First-principles data

In experiments on YTaO4 (P2/c), the Young's modulus is 182 GPa (film, nanoindentation). According to MACE-MPA-0 (machine-learned potential), monoclinic YTaO$_4$ (P2$_1$) has a Voigt–Reuss–Hill shear modulus of 76.66 GPa, a VRH-averaged elastic modulus E of 197.9 GPa, a maximum zone-centre vibrational frequency of the computational cell of 761.5 cm⁻¹, a Poisson's ratio ν$_H$ in the Hill approximation of 0.290, an isotropic aggregate V$_P$ of 5.879 km/s and a polycrystalline transverse sound velocity of 3.195 km/s.
In the lab, bulk CuInSe2 (chalcopyrite, I-42d) shows a band gap of 1.02 eV. According to DFT (PBE), the (110) surface of chalcopyrite CuInSe2 (I-42d) (8.3 Å film) has a calculated band gap E$_g$ of 0.59 eV.
In experiments on CdTe (F-43m), the volume is 34.01 Å³/atom (diffraction). According to PBE+D3, sphalerite-type CdTe has an average volume per atom of 34.4 Å³/atom.
According to SevenNet-l3i5 (machine-learned potential), a 2D sheet of monoclinic Sb$_3$GaSe$_4$Te$_2$ (Cm) (number of layers: 1) (remark: doubtful: it includes the strain energy of another functional's geometry) has a formation energy per atom of -0.24 eV atom⁻¹.
According to DFT (PBE), the (11-20) surface of TaNbC2 (P-6m2) (9.3 Å film) has a N(E) within ~0.2 eV of E$_F$ of 0.361 states/eV per atom.
According to PBE+D4, the neutral Va$_{N}$ defect (next to 1 Al) in rhombohedral ordered In$_{0.5}$Al$_{0.5}$N (R3m) (vs. pure elements, 28 atoms/cell) (remark: doubtful: it includes the strain energy of another functional's geometry) has a formation energy E$_f$ of 1.94 eV.
According to r2SCAN meta-GGA, the orthorhombic ordered PbZr$_{0.5}$Ti$_{0.5}$O$_3$(0 1 0) surface (Amm2) (12.0-Å-thick slab) has an electron affinity χ of 2.84 eV.
According to DFT (PBEsol), rhombohedral CeIr$_3$ (R$\bar{3}$m) has a formation energy per atom of -0.54 eV atom⁻¹.
According to DFT (PBE), the rock salt ScBi(0 0 1) surface (Fm$\bar{3}$m) (18.0-Å-thick slab) (remark: doubtful: it includes the strain energy of another functional's geometry) has an E$_{surf}$ of 0.43 J/m2.
According to DFT-LDA, the (11-20) surface of TaNbN2 (P-6m2) (7.3 Å film) has an E$_{surf}$ of 3.50 J/m2.
At the DFT (PBE) level, the monoclinic Cd$_2$P$_3$Cl(0 0 1) surface (C2/c) (3.8-Å-thick slab) shows an electron affinity χ of 3.41 eV.
At the PET-OMat-S (machine-learned potential) level, the neutral N$_{i}$ defect in trigonal YScN$_2$ (P3m1) (vs. pure elements, 36 atoms/cell) shows a formation energy E$_f$ of 2.53 eV.